Simulation summary

## BaSrAgP in No. 216
PET-MAD-S 1.6 (machine-learned potential) results
shear modulus (VRH average): 20.32 GPa
aggregate Young's modulus Y (VRH): 51.98 GPa
C11: 84.17 GPa
C12: 16.68 GPa
C44: 14.29 GPa
Poisson's ratio (Voigt–Reuss–Hill average): 0.279

## ScInO3 in No. 31
hybrid DFT (HSE06) results
ΔEf: -2.5 eV per atom

## CH4N2Se in No. 26, +5.4% shear strain between [100] and [001]
r2SCAN+D3(BJ) results
theoretical Eg^dir: 3.220 eV

## ReAgF6 in No. 148
OFR2 results
net spin moment: 0.2 μ_B/atom

## CaInAlF6 in No. 149
DFT (r2SCAN) results
bulk modulus B: 37 GPa

## Y4CoCuPd in No. 10
GAM results
volume: 24 Å³/atom

## SbGaF6 in No. 148
SevenNet-l3i5 (machine-learned potential) results
shear modulus (VRH average): 21.00 GPa
aggregate Young's modulus Y (VRH): 44.91 GPa
C11: 40.59 GPa
C12: -10.94 GPa
C13: 16.31 GPa
C33: 55.45 GPa

## LaC2 in No. 225
r2SCAN-L results
volume: 18 Å³/atom
measured: LaC2 (I4/mmm): volume = 16.95 Å³/atom (diffraction)

## Co4PtAl5 in P4/mmm, +0.8% biaxial strain in the (001) plane
SG4 results
theoretical bandgap: 0.0 eV

## Y4AgZn in No. 123
DFT (r2SCAN) results
density of states N(E) averaged over approximately EF ± 0.2 eV: 1.264 states/eV per atom

## SrTiIrGa in No. 216
DFT (PBEsol) results
theoretical Eg^dir: 0.782 eV

## HfV3In2C2 in P3m1
DFT (PBEsol) results
density of states N(E) averaged over approximately EF ± 0.2 eV: 0.646 states/eV per atom

## Cu2Al3 in P-3m1
hybrid DFT (HSE06) results
density of states N(E) averaged over approximately EF ± 0.2 eV: 0.182 states/eV per atom

## VRhTe in No. 216
hybrid DFT (HSE06) results
remark: doubtful: it includes the strain energy of another functional's geometry
ΔEf: -0.7 eV per atom

## Ag2Pb3 in No. 194
DFT (PBEsol) results
frequency of the lowest Γ-point optical mode (negative values denote imaginary frequencies): 27.98 cm⁻¹

## C6H21BN3P in No. 9
rVV10 results
theoretical Eg^dir: 4.505 eV